Ni7La2 in R-3m, biaxially strained by +2% in the (0001) plane; PBEsol; density of states within about 0.4 eV of the Fermi level 0.943 states/eV per atom; energy relative to the unstrained cell 7.612 meV/atom; mean in-plane stress, positive in tension 4.332 GPa
rutile SnO2 in P42/mnm, biaxially strained by +1.5% in the (001) plane; PBE; volume 12.9 Å³/atom [experimental value: unstrained SnO2 (P42/mnm): volume = 11.92 Å³/atom (diffraction)]
V2Ba2O7 in Cmcm; PBE+U; largest spin moment on one atom 0.000 μB
Al2TaNbO8 in Cm, -4.5% uniaxial strain along [010]; PBEsol; longest distance from Ta to its first shell of neighbours 2.277 Å; mean transverse strain 1.326 %
Ca2SrF6 in P-3m1; revPBE+D3(BJ); hole mass (harmonic mean over directions) 2.622 m_e
vacancy-ordered double perovskite PbCs2Cl6; PBE; lowest optical phonon at the zone centre (negative if imaginary) 31.66 cm⁻¹; mean electronic relative permittivity 3.000; long-wavelength refractive index (mean over directions) 1.732; birefringence (extraordinary less ordinary index) 0.000
ZnIr4Zr in F-43m; SevenNet-l3i5 (machine-learned potential); shear modulus (Hill average) 49.78 GPa; Young's modulus (Hill average) 140.0 GPa; elastic constant C11 278.7 GPa; elastic constant C12 232.8 GPa; elastic constant C44 83.11 GPa
Co3NiGeSi3 in R3, -2% biaxial strain in the (0001) plane; PBEsol; volume 10.8 Å³/atom